First-principles data

According to v2-sregTM, Sc at the Ta position (Sc(Ta)) (next to 7 Mo and 1 W) in Ta₆WMo₅ in #71 (16.7% Sc substitution) has a near-Fermi-level density of states (DOS, window half-width ≈ 0.4 eV) of 1.000 states/eV per atom.

At the DD-RSH-CAM level, Ir substituting for Sn (6-fold site) in Sn3O4 in P21/c (1 in 12) (remark: doubtful) shows a calculated largest spacing between adjacent energy levels near the Fermi level of 2.111 eV. Measurements on Sn3O4 (P21/c) find a band gap of 2.46 eV (powder, nanostructure, UV-vis diffuse reflectance).